Calculated properties

When Ti₃HfO₈ (space group #6) is calculated with PET-OMAD-S (machine-learned potential), the volume is 17.4 Å³ per atom.
Measurements on TiGe2 (Fddd) find a volume of 15.97 Å³/atom (diffraction). When titanium digermanide (TiGe₂) (space group #71) is calculated with PET-MAD-S 1.6 (machine-learned potential) (remark: doubtful: it relaxed to a cell whose proportions differ from the given one's by over 8%), the volume is 15.9 Å³ per atom.
Measurements on H2NiO2 (P-3m1) at ambient pressure find a volume of 7.80 Å³/atom (293 K, diffraction). When H2NiO2 (space group P-3m1) (at 1 GPa) is calculated with r²SCAN+rVV10, the volume is 7.3 Å³ per atom.
When barium iron tantalate (Ba₂FeTaO₆) (space group #225) is calculated with SevenNet-l3i5 (machine-learned potential), the volume is 13.8 Å³ per atom.
When SnSi₂O₆ (space group #21) ((001) in-plane biaxial strain of +3%) is calculated with DFT-PBEsol, the volume is 16.6 Å³ per atom.
In experiments on BaMg2 (P63/mmc), the volume is 34.04 Å³/atom (293 K, diffraction). We ran DFT-PBE on C14 Laves phase BaMg₂ and found that its volume is 33.9 Å³ per atom.
We ran vdW-DF-cx on HfMoN₂ (space group #12) and found that its volume is 10.7 Å³ per atom.
When CdSbAlS₄ (space group #82) (P = 1.5 GPa) is calculated with PET-OMat-S (machine-learned potential), the volume is 25.1 Å³ per atom.
As measured, unstrained La2Ti2O7 (P21) has a volume of 12.65 Å³/atom (diffraction). We ran SevenNet-l3i5+D3(BJ) (machine-learned potential) on orthorhombic lanthanum dititanate (space group #36) ((010) in-plane biaxial strain of -1.5%) and found that its volume is 12.4 Å³ per atom.
When Ti₇C₂N₅ (space group #12) (C2/m configuration, 43% heteroatomic pairs) is calculated with SevenNet-0 (machine-learned potential), the volume is 9.7 Å³ per atom.
When La₂TiAlS₆ (space group #123) is calculated with DFT-PBE, the volume is 20.8 Å³ per atom.
In experiments on HfO2 (Fm-3m), the volume is 11.15 Å³/atom (diffraction). We ran TPSS on cubic hafnium oxide and found that its volume is 10.8 Å³ per atom.
We ran DFT-PBEsol on TaNbC₂ (space group #174) and found that its volume is 11.9 Å³ per atom.
We ran MACE-MPA-0+D3(BJ) (machine-learned potential) on WMoS₃Te (space group #156) and found that its volume is 19.2 Å³ per atom.
We ran DFT (LDA) on InGaTe₂ (space group #187) and found that its volume is 31.0 Å³ per atom.
When L12 Pd₃Au ((110) in-plane biaxial strain of -1%) is calculated with PET-OMAD-S (machine-learned potential), the volume is 15.0 Å³ per atom.
As measured, unstrained CdGa2Se4 (I-4) has a volume of 25.28 Å³/atom (diffraction). When defect chalcopyrite CdGa2Se4 (space group I-4) (+3% biaxial strain in the (001) plane) is calculated with PET-OMAD-S (machine-learned potential), the volume is 25.9 Å³ per atom.
When Sc5InN6 (space group Cmmm) (+1% biaxial strain in the (100) plane) is calculated with DFT-r2SCAN, the volume is 11.8 Å³ per atom.
We ran DFT-PBEsol on Al₈AsP₃Sb₄ (space group #160) (+2% [112̄0] uniaxial strain) and found that its volume is 25.2 Å³ per atom.
Experimentally, Mo4AlS8 (F-43m) has a volume of 17.65 Å³/atom (diffraction). We ran PET-OMat-S (machine-learned potential) on Mo₄AlS₈ (space group #216) and found that its volume is 18.1 Å³ per atom.
We ran MACE-MPA-0 (machine-learned potential) on zinc-blende beryllium sulfide (space group #216) (+0.75% [001] uniaxial strain) and found that its volume is 14.4 Å³ per atom.
When Hf₂GeSiTe₂ (space group #115) ((001) in-plane biaxial strain of +2%) is calculated with DFT-PBEsol (remark: doubtful), the volume is 20.3 Å³ per atom.
When Sn₂S₃Te (space group #46) is calculated with DFT-PBE, the volume is 26.7 Å³ per atom.
We ran DFT-r2SCAN on TiTaNb₂N₄ (space group #156) and found that its volume is 10.4 Å³ per atom.